Simulation summary

When PbBaSO6 in F-43m is calculated with PBE, the ν (Hill average) is 0.359, the polycrystalline longitudinal sound velocity is 4.652 km/s, the transverse sound velocity v_t of the polycrystalline aggregate is 2.179 km/s and the elastic-constant Debye temperature T_D is 290.9 K.

When Ni9PtFe2 in Cmmm is calculated with EAM (force field), the cell volume per atom is 11.1 A^3/atom.

We ran PBE on Cd2ZnTe3 in P3m1 (-3.6% biaxial strain in the (0001) plane) and found that its strain energy per atom is 21.05 meV atom⁻¹ and its average of the two in-plane principal stresses (tension taken as positive) is -2.744 GPa.

When In2GaBN4 in P3m1 is calculated with GFN1-xTB (tight binding), the cell volume per atom is 13.0 A^3/atom.

We ran PBEsol on InAlGa2O6 in R3 (at 4 GPa) and found that its average electron effective mass is 0.26 m₀.

We ran PET-OMat-S (machine-learned potential) on GaIn2As3 in P3m1 (at the lattice parameters of In2GaP3) and found that its shear modulus (VRH average) is 24.93 GPa, its aggregate Young's modulus Y (VRH) is 68.29 GPa, its elastic stiffness constant C11 is 123.8 GPa, its elastic stiffness constant C12 is 69.80 GPa, its elastic stiffness constant C13 is 64.21 GPa and its elastic stiffness constant C33 is 140.8 GPa.

We ran PBE on 211 MAX phase AlNb2C (ε_biax = -3% in the (11-20) plane, all other strains zero) and found that its density of states within about 0.2 eV of the Fermi energy is 0.369 states/eV per atom, its strain energy per atom is 36.76 meV atom⁻¹ and its average of the two in-plane principal stresses (tension taken as positive) is -14.36 GPa.

When AgPt in P-6m2 (+1.5% uniaxial strain parallel to [0001]) is calculated with AM05, the calculated band gap is 0.00 eV.

We ran PBEsol on Mo2Re in Fmmm (+2% biaxial strain in the (001) plane) and found that its calculated band gap is 0.00 eV. As measured, unstrained Mo2Re (phase not stated) has a band gap of 0 eV (a metal, no gap).

When Hf2ZrSnS8 in I-42m is calculated with r2SCAN, the cell volume per atom is 20.8 A^3/atom.

When GeTeO4 in Cmmm (at 10 GPa) is calculated with MS2, the calculated band gap is 0.31 eV.

When SnSe2O6 in Pa-3 is calculated with r2SCAN, the calculated lowest direct bandgap is 3.801 eV.

We ran HSE06@PBE on a two-dimensional (2D) nanosheet of SnPbS2 (+0.75% in-plane biaxial strain) (remark: doubtful) and found that its conduction band minimum below the vacuum level is 3.16 eV.

When Cd2SSe in Pmn21 is calculated with HSE06@PBE, the calculated band gap is 1.45 eV.

We ran PBE on WVO5 in I4mm (at 9 GPa) and found that its cell volume per atom is 15.7 A^3/atom.

We ran PBEsol on Cs (cesium) in Im-3m and found that its density of states within about 0.2 eV of the Fermi energy is 1.282 states/eV per atom and its average Fermi velocity is 5.325 10⁵ m/s.

We ran MEAM (force field) on NiCo2Fe in Pmm2 and found that its min. optical phonon freq. at Γ (imag. as negative) is 123.3 cm⁻¹.

We ran PBEsol on In2AlP2As in P3m1 and found that its average electron effective mass is 0.07 m₀.

When PdRuSi4 in R-3m is calculated with LDA, the calculated band gap is 0.00 eV.

We ran LAK on Zn2NaKF6 in Fm-3m (uniaxial strain ∥ [001]: +3%, transverse dimensions constant) and found that its calculated lowest direct bandgap is 4.098 eV.

We ran PBEsol on V2TiHfO8 in Cm (+2.4% (010) biaxial strain) and found that its cell volume per atom is 12.2 A^3/atom.

When IrCoNiSi6 in Imm2 is calculated with PBEsol, the cell volume per atom is 13.5 A^3/atom.

When BTiN2Cl in I-4m2 (at the lattice parameters of BZrN2Cl) is calculated with PBEsol, the min. optical phonon freq. at Γ (imag. as negative) is -120.9 cm⁻¹.

We ran SCAN on Ta4HfC2N3 in R3m (at 8 GPa) and found that its density of states within about 0.2 eV of the Fermi energy is 0.271 states/eV per atom.

When Ru2CoNiSi8 in P4mm is calculated with PBE, the a is 3.796 Å, the c is 11.74 Å, the crystal density is 5.347 g/cm^3 and the mean nearest-neighbour (NN) spacing is 2.371 Å.

When V3Ti3GeSi2 in P-6 is calculated with SevenNet-0 (machine-learned potential) (remark: without LO-TO splitting), the highest optical phonon frequency at Γ is 412 cm⁻¹.

We ran MACE-MPA-0 (machine-learned potential) on NbRuO4 in I-4m2 and found that its cell volume per atom is 12.6 A^3/atom.

We ran PBEsol on BiGaRu2 in P2_1 and found that its cell volume per atom is 16.4 A^3/atom.

When rock-salt tin arsenide (+2.4% shear, axes [110] and [001]) is calculated with LDA (VWN), the average Fermi velocity is 14.30 10⁵ m/s.

When Ni3Co3Mg2C2 in P-4m2 is calculated with MACE-MPA-0 (machine-learned potential), the cell volume per atom is 10.9 A^3/atom.

We ran r2SCAN on rock-salt HfN in Fm-3m and found that its density of states within about 0.2 eV of the Fermi energy is 0.295 states/eV per atom, its average Fermi velocity is 11.21 10⁵ m/s, its shear modulus (VRH average) is 168.8 GPa, its aggregate Young's modulus Y (VRH) is 424.7 GPa, its elastic stiffness constant C11 is 630.5 GPa and its elastic stiffness constant C12 is 123.5 GPa. When HfN (Fm-3m) is measured, the shear modulus is 174 GPa (rock salt), the Young's modulus is 420 GPa (ceramic, 298 K, 5% porosity), the C11 is 679 GPa (295 K, neutron scattering) and the C12 is 119 GPa (rock salt).

When Zn2MgS2Se in P3m1 (at 4 GPa) is calculated with PBEsol, the cell volume per atom is 20.3 A^3/atom.